1. cubic antiperovskite Ca3GeO (Pm-3m), +2% biaxial strain in the (001) plane: GGA-PBEsol reflectivity at 589 nm 38.35 %, n at 589 nm 3.308, Im(ñ) at 589 nm 1.704, n at 193 nm 1.011, Im(ñ) at 193 nm 1.641
2. lime (CaO), (110) plane strained biaxially by -2.4%: HLE17 hole eff. mass (directional harmonic avg.) 1.056 m0
3. Co5 Cu1 Ni2 (#65): PET-OMat-S (machine-learned potential) E_f 0.06 eV/atom
4. disodium hexafluorotitanate (Na2TiF6) (#162): PET-MAD-S 1.6+D3(BJ) (machine-learned potential) lowest ω_opt(Γ) (< 0 if imaginary) 13.62 cm⁻¹
5. Pb5 Se6 Sn1 (#164), ε_[0001] = +3%, uniaxial: GFN1-xTB (tight binding) cell volume per atom 25.4 A^3/atom
6. Al2 Te5 (#12): MACE-MPA-0 (machine-learned potential) cell volume per atom 32.5 A^3/atom
7. Al1 Ta1 Zr1 (#194): GGA-PBEsol incompressibility 146 GPa
8. PdIn2F5 (P4/mmm): LAK average DOS within approximately ±0.2 eV of the Fermi level 0.069 states/eV per atom
9. Cr1 Hg5 Ni2 O8 (#123): HSEsol net magnetic moment μ 0.41 μB per atom
10. Al1 In1 P1 Sb1 (#11): GGA-PBEsol E_f -0.11 eV/atom
11. Mn3 Y1 Zn9 (#12): SevenNet-0 (machine-learned potential) (remark: not the ground state) incompressibility 64 GPa
12. BaYSe2Cl (P4/mmm): DFT-LDA (remark: without LO-TO splitting) maximum zone-center phonon frequency (no LO-TO splitting) 369 cm⁻¹
13. Al1 Pt2 Si1 Zn4 (#187): optB86b-vdW average DOS within approximately ±0.2 eV of the Fermi level 0.161 states/eV per atom
14. TiMo2S6 (Cm), +2% biaxial strain in the (100) plane, other dimensions held: r2SCAN+D3(BJ) average DOS within approximately ±0.2 eV of the Fermi level 0.304 states/eV per atom, strain energy per atom 7.969 meV per atom, average in-plane stress (σ_xx + σ_yy)/2 (tensile > 0) 3.544 GPa
15. Cl3 F1 K2 V1 (#71), spin-paired calculation: r²SCAN cell volume per atom 22.2 A^3/atom
16. Hf2 S5 Ta1 Te1 (#156), (0001) plane strained biaxially by +1.6%: HSE06+D3(BJ) theoretical bandgap 0.00 eV
17. Na2MnSnSe4 (I-4), +1.2% uniaxial strain along [001]: HSE net magnetic moment μ 0.00 μB per atom
18. Mn1 Sb2 Sr1 (#129), (001) plane strained biaxially by +1.5%: GGA-PBEsol net magnetic moment μ 0.00 μB per atom
19. Al5 Ni1 Pt1 Ru3 (#99): r²SCAN incompressibility 207 GPa
20. beta-Zn2V2O7 (C2/m), +3.6% shear strain between [010] and [100]: r²SCAN strain energy per atom 0.924 meV per atom, shearing stress 0.684 GPa
21. Rh1 V1 (#65), ε_[010] = -2.25%, uniaxial: MACE-MPA-0 (machine-learned potential) strain energy per atom 4.752 meV per atom, σ_uniaxial (tensile > 0) -4.976 GPa
22. As1 Ga4 N1 P2 (#25): r²SCAN cell volume per atom 18.3 A^3/atom
23. Al1 In4 P3 Sb2 (#44): MACE-MPA-0 (machine-learned potential) Debye temperature from elastic constants 242.7 K
24. ordered Ge1.5Si1.5C2 (#160), P = 4 GPa: DFT-LDA average DOS within approximately ±0.2 eV of the Fermi level 0.212 states/eV per atom
25. SbNiO3 (Pnma): r²SCAN (remark: not the ground state; doubtful: the cells may be in different spin or electronic states, so their differences needn't come from the stated change) cell volume per atom 11.0 A^3/atom
26. Mn2FeCoC4 (I-4), -3.6% uniaxial strain along [001], other dimensions held: HSE net magnetic moment μ 0.63 μB per atom
27. ZrIr2Si (Cmcm): r²SCAN distance from Zr to its farthest first-shell neighbor 3.241 angstrom
28. B1 Ga1 N2 (#115): SCAN (remark: doubtful: it includes the strain energy of another functional's geometry) E_f -0.58 eV/atom
29. elemental nitrogen (N) (#71), P = 4.5 GPa: r2SCAN+D3(BJ) optical transition energy (median) 10.99 eV
30. Mg2RuFeO6 (R3), R3 order with 54% unlike pairs: MGGAC (remark: doubtful) largest local magnetic moment (spin contribution) 4.201 μB
31. C6H8O4 (#1), P = 4 GPa: PET-MAD-S 1.6+D3(BJ) (machine-learned potential) cell volume per atom 7.4 A^3/atom [observed: C6H8O4 (P1) at ambient pressure: volume = 9.21 Å³/atom (293 K, diffraction)]
32. Cu7 Sn3 (#12), ε_[001] = +1.5%, uniaxial: r²SCAN (remark: doubtful: the k-mesh, or the interpolation on it, may be too coarse) strain energy per atom 0.351 meV per atom, σ_uniaxial (tensile > 0) 0.199 GPa